compound & space group & system & observed & functional & remark & result \\
\hline
AgMn2InTe4 & I-42m & - & - & LDA & doubtful: it includes the strain energy of another functional's geometry & formation enthalpy 0.11 eV per atom \\
NaAgCdGeSe4 & I-4 & +0.5% uniaxial strain along [100] & - & PET-MAD-S 1.6 (machine-learned potential) & - & lowest Γ-point phonon frequency excluding acoustic modes (imaginary reported as negative) 29.20 cm^-1 \\
MoSnS$_{2}$Te$_{2}$ & No. 5 & - & - & GGA-PBEsol & doubtful: it relaxed to a cell whose proportions differ from the given one's by over 8% & V/N 33.9 Å^3/atom \\
CrNiO$_{3}$ & No. 148 & - & - & CHGNet 0.3.0 (machine-learned potential) & - & B$_{0}$ 129 GPa \\
CsCl-type TiAl & - & - & - & PBEsol+DMFT & - & maximum long-time d-shell magnetic moment in the paramagnetic phase 0.289 μB; maximum equal-time d-shell moment 1.663 μB; quasiparticle mass enhancement 1.252 \\
In4CN2O & I-42m & - & - & r²SCAN & without LO-TO splitting & highest Γ-point phonon frequency 646 cm^-1 \\
Ta$_{5}$Zn & No. 189 & - & - & OFR2 & - & formation enthalpy 0.23 eV per atom \\
AgCu$_{2}$AsTe$_{4}$ & No. 121 & ε$_{biax}$ = -0.8% in the (001) plane & - & GGA-PBEsol & without LO-TO splitting & highest Γ-point phonon frequency 195 cm^-1 \\
Sb$_{2}$Se$_{2}$Te & No. 160 & +2.4% uniaxial strain parallel to [1$\bar{1}$00] & unstrained Sb2Se2Te (R3m): volume 28.79 Å³/atom (diffraction) & SevenNet-l3i5+D3(BJ) (machine-learned potential) & - & V/N 27.7 Å^3/atom \\
PdTe & No. 63 & - & PdTe (NiAs-type hexagonal, P63/mmc): resistivity 61.7 μΩ cm (single crystal, 300 K, four-probe resistivity) & r²SCAN & - & electrical resistivity at 300 K 19.1 uOhm cm \\
Rb2ScCl5 & P4/mmm & - & - & PET-OMat-S (machine-learned potential) & - & Voigt–Reuss–Hill shear modulus 4.19 GPa; polycrystalline Young's modulus (Hill) 11.18 GPa; c$_{11}$ 19.29 GPa; c$_{12}$ 2.02 GPa; c$_{13}$ 4.88 GPa; c$_{33}$ 50.43 GPa \\
HfZrTaCu & No. 139 & - & - & r²SCAN & - & V/N 18.7 Å^3/atom \\
MgZnCd$_{2}$Te$_{4}$ & No. 8 & ε$_{biax}$ = +3% in the (010) plane & - & r²SCAN & without LO-TO splitting & highest Γ-point phonon frequency 247 cm^-1 \\
hexagonal close-packed Ru & - & +1.5% uniaxial strain parallel to [0001] & unstrained Ru (P63/mmc): volume 13.57 Å³/atom (diffraction) & LDA & - & V/N 13.2 Å^3/atom \\
RuNiZn$_{2}$ & No. 123 & in the unit cell of FeNiZn$_{2}$ & - & r²SCAN & - & ⟨d$_{NN}$⟩ 2.507 angstrom; mean Ru-site bond distance (CN = 12) 2.642 angstrom \\
RhSn$_{2}$ & No. 225 & ε$_{biax}$ = +2% in the (001) plane & - & PET-MAD-S 1.6 (machine-learned potential) & - & ΔE vs. the undeformed cell 7.373 meV per atom; mean biaxial stress (tension positive) 2.778 GPa \\